formula & symmetry & system & functional & remark & result & experiment \\
\hline
WS3 & Pm-3m & - & PET-MAD-S 1.6 (machine-learned potential) & - & polycrystalline shear modulus in the Voigt-Reuss-Hill approximation 31.70 GPa; VRH-averaged elastic modulus E 87.46 GPa; elastic modulus C11 242.5 GPa; elastic modulus C12 60.06 GPa; elastic modulus C44 12.67 GPa & - \\
NaVS2 & P-3m1 & - & r²SCAN & - & maximum spin magnetic moment on a single atom 1.819 μB & - \\
GdPrNi12P7 & P-6 & - & PBE+U & - & lattice constant a 9.068 Å; unit-cell edge length c 3.734 Å & - \\
CoCd2TeO6 & Fm-3m & on the lattice of CoPb2TeO6 & GGA-PBE & doubtful & ⟨d_NN⟩ 2.172 Å & - \\
ZnHgBr4 & - & isolated sheet, in-plane strain: +3.6%, biaxial & GGA-PBEsol & without LO-TO splitting & highest-frequency Γ mode without LO–TO splitting 168 cm^-1 & - \\
sodium germanate & Cmc2_1 & external pressure of 15 GPa & r²SCAN & - & cell volume per atom 11.5 A^3/atom & Na2GeO3 (Cmc21) at ambient pressure: volume = 13.83 Å³/atom (diffraction) \\
PbSnSe2 & R-3m & cell parameters taken from PbSnS2 & HSE & doubtful: the gap is so narrow that the bands may be crossed or inverted & calculated E_g^dir 0.124 eV & - \\
W2S3Se & P3m1 & - & MACE-MPA-0+D3(BJ) (machine-learned potential) & - & cell volume per atom 18.5 A^3/atom & - \\
L10 NiFe & P4/mmm & - & WC & - & magnetization M 1.56 μB/atom & Fe0.5Ni0.5 (alloy, Fm-3m): saturation moment per atom = 1.56 μB (single crystal, 300 K, disordered, volume magnetization) \\
AlGaO3 & R3c & -0.5% uniaxial strain along [0001] & HSE06@PBE & - & calculated E_g^dir 5.782 eV & AlGaO3 (alloy, R-3c): band gap = 6.45 eV (film, XPS energy-loss onset) \\
LaYRu4Sb4 & C2/m & +1.5% strain applied along the [001] axis & GGA-PBE & - & longest Ru bond length in the first coordination shell 2.603 Å; ⟨ε_⊥⟩ -0.515 % & - \\
In7Sn & P-6m2 & - & GGA-PBEsol & doubtful & average DOS within approximately ±0.2 eV of the Fermi level 0.549 states/eV per atom & - \\
Cu7GeO8 & Cm & - & rev-vdW-DF2 & - & cell volume per atom 11.1 A^3/atom & - \\
BaBeSe2 & P3m1 & - & PET-OMat-S+D3(BJ) (machine-learned potential) & - & enthalpy of formation -0.85 eV per atom & - \\
PtCuAl4 & I422 & - & RPBE & - & average DOS within approximately ±0.2 eV of the Fermi level 0.393 states/eV per atom & - \\
Cd2SSe & P-4m2 & - & vdW-DF2 & - & lowest zone-center optical phonon frequency (negative if imaginary) 39.62 cm^-1 & - \\